{"formula": "(0001)-oriented MgNi4S6 surface", "sg": "R-3, No. 148", "case": "16.0 Å thick", "xc": "LDA", "calculated VBM–CBM gap [eV]": 0.00}
{"formula": "AuCuSnBi", "sg": "P3m1", "case": "(11-20) surface, 8.9 Å film", "xc": "PBE", "calculated VBM–CBM gap [eV]": 0.00}
{"formula": "rutile SnO2", "sg": "P42/mnm", "case": "(001) surface, 4.8 Å film", "xc": "PBEsol", "calculated VBM–CBM gap [eV]": 0.55, "experimental value": "SnO2 (P42/mnm): band gap 3.5 eV (n-type electrode)"}
{"formula": "cobalt", "case": "(0001) thin film, thickness ≈ 12 Å", "xc": "LDA", "calculated VBM–CBM gap [eV]": 0.00}
{"formula": "AlBAs2", "case": "(11-20) thin film, thickness ≈ 9 Å, indexed as {110} in the underlying cubic cell, Sb substituted for the outermost As", "xc": "HSE06", "calculated VBM–CBM gap [eV]": 1.03}
{"formula": "indium nitride", "case": "(10-10) thin film, thickness ≈ 12 Å", "xc": "PBE0@PBE", "calculated VBM–CBM gap [eV]": 1.23}
{"formula": "orthorhombic tridymite (silica)", "sg": "C2221, No. 20", "case": "(110) facet, 13.1 Å thick", "xc": "HSE06@PBE", "calculated VBM–CBM gap [eV]": 3.59, "experimental value": "bulk SiO2 (amorphous, fused silica): band gap 9.0 eV (298 K)"}
{"formula": "AuNiSn", "case": "(001) thin film, approximately 12 Å thick, with In on the outermost Sn sites", "xc": "PBEsol", "calculated VBM–CBM gap [eV]": 0.00}
{"formula": "(11-20)-oriented AlBN2 surface", "sg": "P3m1, No. 156", "case": "7.1 Å thick", "xc": "LDA", "calculated VBM–CBM gap [eV]": 2.52}
{"formula": "(10-10)-oriented wurtzite zinc telluride surface", "case": "3.7 Å thick", "xc": "HSE06@PBE", "calculated VBM–CBM gap [eV]": 3.08, "experimental value": "ZnTe (P63mc): band gap 2.3 eV (nanostructure, micro-photoluminescence of single nanowires at room temperature)"}
{"formula": "(010)-oriented pyrite-type palladium diselenide surface", "case": "12.7 Å thick", "xc": "PBE", "calculated VBM–CBM gap [eV]": 0.00, "experimental value": "bulk PdSe2 (Pbca): band gap 0.4 eV (powder, resistivity)"}
{"formula": "(010)-oriented PtPdSi2 surface", "sg": "Pmc21, No. 26", "case": "18.0 Å thick", "xc": "r2SCAN", "calculated VBM–CBM gap [eV]": 0.00}
{"formula": "gallium arsenide", "sg": "R-3m, No. 166", "xc": "PBE0@PBE", "calculated VBM–CBM gap [eV]": 1.31, "experimental value": "GaAs (phase not stated): band gap 1.43 eV (low-temperature grown)"}
{"formula": "(11-20)-oriented ordered InP0.5As0.5 surface", "sg": "P3m1, No. 156", "case": "8.6 Å thick", "xc": "PBE", "calculated VBM–CBM gap [eV]": 1.21}
{"formula": "(11-20)-oriented yttrium cobaltite surface", "sg": "R-3c, No. 167", "case": "7.9 Å thick", "xc": "LDA", "remark": "doubtful: the gap is so narrow that the bands may be crossed or inverted", "calculated VBM–CBM gap [eV]": 0.07}
{"formula": "ordered W0.5Mo0.5Se2", "sg": "C2/m, No. 12", "case": "nanosheet, 1L nanosheet", "xc": "HSEsol", "calculated VBM–CBM gap [eV]": 1.96, "experimental value": "W0.5Mo0.5Se2 (monolayer, P63/mmc): optical gap 1.63 eV (monolayer, 12 K, photoluminescence)"}
{"formula": "(010)-oriented Al2Ga2P2AsSb surface", "sg": "Cm, No. 8", "case": "6.0 Å thick", "xc": "PBEsol", "remark": "doubtful: the gap is so narrow that the bands may be crossed or inverted", "calculated VBM–CBM gap [eV]": 0.13}
{"formula": "brownmillerite Sr2In2O5", "sg": "Ima2", "xc": "HSE06@PBE", "calculated VBM–CBM gap [eV]": 2.19}
{"formula": "(11-20)-oriented ilmenite-type magnesium metastannate surface", "case": "10.7 Å thick", "xc": "HSE06", "calculated VBM–CBM gap [eV]": 2.78, "experimental value": "MgSnO3 (phase not stated): optical gap 3.38 eV (film, direct allowed, spray-deposited from 1:1 Mg:Sn solution, annealed at 500 C, Tauc plot)"}
{"formula": "(100)-oriented Sc2InN3 surface", "sg": "P21/m, No. 11", "case": "16.6 Å thick", "xc": "PBE", "calculated VBM–CBM gap [eV]": 0.00}
{"formula": "(110)-oriented α-copper indium diselenide surface", "case": "4.1 Å thick", "xc": "PBE", "calculated VBM–CBM gap [eV]": 1.33, "experimental value": "bulk CuInSe2 (I-42d): band gap 1.0 eV"}
{"formula": "Sn3S2O4", "case": "nanosheet", "xc": "HSE03", "calculated VBM–CBM gap [eV]": 3.78}
{"formula": "tetragonal SrTiO3", "sg": "I4/mcm", "xc": "HSEsol", "calculated VBM–CBM gap [eV]": 3.37, "experimental value": "band gap 3.2 eV (single crystal, 4.2 K, spectroscopic ellipsometry)"}
{"formula": "(010)-oriented ordered Ta0.75Nb0.25C surface", "sg": "C2/m, No. 12", "case": "4.7 Å thick", "xc": "r2SCAN", "calculated VBM–CBM gap [eV]": 0.00}
{"formula": "ordered CdSe0.4Te0.6", "sg": "Cm, No. 8", "xc": "LDA", "calculated VBM–CBM gap [eV]": 0.17, "experimental value": "CdSe0.4Te0.6 (alloy): band gap 1.32 eV (minimum of gap versus composition)"}
{"formula": "indium phosphide", "case": "(110) thin film, thickness ≈ 8 Å", "xc": "HSE06", "calculated VBM–CBM gap [eV]": 1.98}
{"formula": "Ta2Mo", "sg": "Fmmm, No. 69", "xc": "r2SCAN", "calculated VBM–CBM gap [eV]": 0.00}
{"formula": "BiSc2SbSe2Te4", "sg": "Pm, No. 6", "xc": "PBEsol", "calculated VBM–CBM gap [eV]": 0.37}
{"formula": "(11-20)-oriented ordered Zn0.5Hg0.5Te surface", "sg": "R3m, No. 160", "case": "11.3 Å thick", "xc": "HSE06", "calculated VBM–CBM gap [eV]": 1.53}
{"formula": "Ge5STe4", "sg": "Cm", "case": "(010) surface, 8.2 Å film", "xc": "HSE06@PBE", "calculated VBM–CBM gap [eV]": 1.04}
{"formula": "Ru", "sg": "Fm-3m", "case": "(111) surface, 4.4 Å film", "xc": "LDA", "calculated VBM–CBM gap [eV]": 0.00, "experimental value": "bulk Ru (phase not stated): band gap 0 eV (a metal, no gap)"}
{"formula": "FeCoTe2", "sg": "P-4m2, No. 115", "case": "nanosheet, 1L nanosheet", "xc": "LDA", "remark": "doubtful", "calculated VBM–CBM gap [eV]": 0.00}